C15H12BrFN2O4 (P1): theory against experiment

Volume. Calculations give 10.11 Å³/atom with r2SCAN+rVV10. In the lab it is 10.53 Å³/atom (100 K, diffraction).